DFT results

We ran DFT-PBEsol on In2Ga2PSb3 [P4mm, tetragonal] and found that its density of states within about 0.2 eV of the Fermi energy is 0.526 states/eV per atom. When Co3CuAl3 [R3m] (+3% uniaxial strain along [0001]) is calculated with DFT-r2SCAN, the density of states within about 0.2 eV of the Fermi energy is 0.560 states/eV per atom, the spin polarization around the Fermi energy is -47.03 % and the largest local magnetic moment (spin contribution) is 2.004 μB. We ran r2SCAN+SOC on FeAu [R-3m, rhombohedral] and found that its density of states within about 0.2 eV of the Fermi energy is 0.811 states/eV per atom, its largest local magnetic moment (spin contribution) is 3.125 μB, its max. abs. orbital moment on a single atom is 0.074 μB and its relative energy E_rel (reference: P4/mmm structure) is 113.7 meV/atom. When FeAu (P4/mmm) is measured, the ordered moment is 2.5 μB (film, for Fe). We ran DFT-r2SCAN on V5MnSi2 [P-4m2] (+1.5% uniaxial strain along [001]) and found that its density of states within about 0.2 eV of the Fermi energy is 0.614 states/eV per atom, its strain energy is 3.510 meV/atom and its uniaxial stress σ (positive in tension) is 6.094 GPa. We ran DFT-PBEsol on TaV2Ge2 [P4/mbm, tetragonal] (ε = +2% along [100], all other strain components zero) and found that its density of states within about 0.2 eV of the Fermi energy is 0.837 states/eV per atom, its strain energy is 2.355 meV/atom and its uniaxial stress σ (positive in tension) is 3.937 GPa. When Np2Pt2Sn [P4/mbm] is calculated with DFT-HSE06, the density of states within about 0.2 eV of the Fermi energy is 0.416 states/eV per atom, the spin polarization around the Fermi energy is 11.40 % and the largest local magnetic moment (spin contribution) is 3.565 μB. We ran r2SCAN-L on Nb2TaMo6 [C2/m, monoclinic] (-3% [100] uniaxial strain) and found that its density of states within about 0.2 eV of the Fermi energy is 0.516 states/eV per atom. When UCu2Si2 [P4/nmm, tetragonal] (under biaxial strain of +3% in the (100) plane, other dimensions fixed) is calculated with DFT-PBEsol, the density of states within about 0.2 eV of the Fermi energy is 1.629 states/eV per atom, the spin polarization around the Fermi energy is 79.62 %, the largest local magnetic moment (spin contribution) is 2.006 μB, the strain energy is 25.35 meV/atom and the mean in-plane stress σ∥ (positive = tensile) is 8.199 GPa. Experimentally, unstrained UCu2Si2 (I4/mmm) has an ordered moment of 2 μB (for U, neutron powder diffraction). When Ag2Co5Cu [Cmmm, orthorhombic] is calculated with DFT-HSE06, the density of states within about 0.2 eV of the Fermi energy is 0.327 states/eV per atom, the spin polarization around the Fermi energy is -31.45 % and the largest local magnetic moment (spin contribution) is 2.128 μB. When MgTiFe4 [F-43m, cubic] (+0.5% [111] uniaxial strain) is calculated with DFT (LDA), the density of states within about 0.2 eV of the Fermi energy is 0.779 states/eV per atom, the spin polarization around the Fermi energy is 3.53 %, the largest local magnetic moment (spin contribution) is 1.350 μB, the magnetocrystalline anisotropy energy E_MCA (positive favors an easy axis) is -0.001 meV/atom, the E_MCA/V (easy axis positive) is -0.009 MJ/m³ and the orbital contribution to the magnetic moment of the most magnetic element is 0.037 μB. When WZrS4 [Cmm2, orthorhombic] is calculated with DFT (LDA), the density of states within about 0.2 eV of the Fermi energy is 0.587 states/eV per atom. We ran TASK on CrAsS4 [C2/m, monoclinic] (relaxed from C2/m polymorph 2) and found that its density of states within about 0.2 eV of the Fermi energy is 0.261 states/eV per atom, its spin polarization around the Fermi energy is 58.09 % and its largest local magnetic moment (spin contribution) is 3.083 μB.